Within MEAM (force field), 4H-SiC [P63mc] (+2.25% biaxial strain in the (0001) plane, other dimensions held) is found to have a lowest optical phonon at the zone centre (negative if imaginary) of 102.3 cm⁻¹.

PbSi4C5 [R3m, #160] (ε_biax = -1.2% in the (0001) plane) was studied in HSE06, where its calculated smallest direct gap equals 1.606 eV.

YCr3Fe4O12 [C2/m] was studied in r²SCAN, where its largest spin moment on one atom equals 4.040 μB.

A free-standing 2D crystal of W3Se5S (biaxial strain ε∥ = +1%) was studied in PBEsol, where its calculated smallest direct gap equals 1.605 eV.

In2O [Pn-3m, #224] was studied in MACE-MPA-0 (machine-learned potential), where its volume equals 22.2 Å³ per atom.

FePd [R-3m, #166] was studied in PBEsol, where its density of states within about 0.2 eV of the Fermi level equals 0.938 states/eV per atom, its mean Fermi velocity equals 3.642 10⁵ m/s, its spin polarisation near the Fermi level equals -68.91 % and its largest spin moment on one atom equals 2.966 μB. In experiments on FePd (P4/mmm), the ordered moment is 3.01 μB (powder, for Fe, neutron diffraction at room temperature).

CrVO4 [I41md] was studied in WC, where its net moment equals 0.50 μB per atom.

Within PBEsol, Ni3Fe [R-3m, #166] (-2.4% uniaxial deformation along [0001]) is found to have a density of states within about 0.2 eV of the Fermi level of 1.188 states/eV per atom, a mean Fermi velocity of 2.730 10⁵ m/s, a spin polarisation near the Fermi level of -68.35 %, a largest spin moment on one atom of 2.454 μB, an energy relative to the unstrained cell of 7.961 meV/atom and a uniaxial stress, positive in tension of -9.732 GPa. Experiment gives unstrained Ni3Fe (Cu3Au type (L1_2), Pm-3m) an ordered moment of 2.97 μB (for Fe, 298 K, neutron diffraction and magnetization).